Li2AgF3 (P-3m1), at 4.5 GPa
functional: HSE06
calculated electronic band gap: 3.98 eV

C22H24S2 (P-1)
functional: DD-r2SCANH
calculated electronic band gap: 4.83 eV

NaBiS2 (I41/amd), uniaxially strained by +1% along [110]
functional: HSE06@PBE
calculated electronic band gap: 1.18 eV
experiment: NaBiS2 (alloy, Fm-3m): band gap 1.4 eV (nanostructure, optical absorption)

Ag2HfSO6 (Fm-3m)
functional: r2SCANh
calculated electronic band gap: 3.54 eV